DFT results

[N12] orthorhombic FeB (iron monoboride) [Cmcm]: density of electronic states g(E) within roughly 0.4 eV on either side of the Fermi level = 0.805 states/eV per atom, spin polarisation in the vicinity of the Fermi level = -48.40 %, maximum local spin moment = 1.438 μB [expt.: FeB (Pnma): ordered moment 1.1 μB (for Fe, 4 K, magnetisation)]
[DFT (PBEsol)] tetragonal Cr5W4 [I4/mmm], neutral missing tungsten atom (V_W), 27 atoms/cell: density of electronic states g(E) within roughly 0.4 eV on either side of the Fermi level = 0.783 states/eV per atom
[r2SCAN meta-GGA] tetragonal Al3Co3Ta2 [P-4m2], iron substituting for cobalt (Fe_Co) (next to 6 Al, 2 Co and 4 Ta), 1/12 substitution: density of electronic states g(E) within roughly 0.4 eV on either side of the Fermi level = 0.651 states/eV per atom, spin polarisation in the vicinity of the Fermi level = -23.94 %, net spin magnetisation per cell = 19.68 μB, maximum local spin moment = 2.623 μB
[DFT (PBEsol)] Pt9AgCu2 [P4/mmm], neutral Pt vacancy (site 4 of 4), 48-atom cell: density of electronic states g(E) within roughly 0.4 eV on either side of the Fermi level = 0.874 states/eV per atom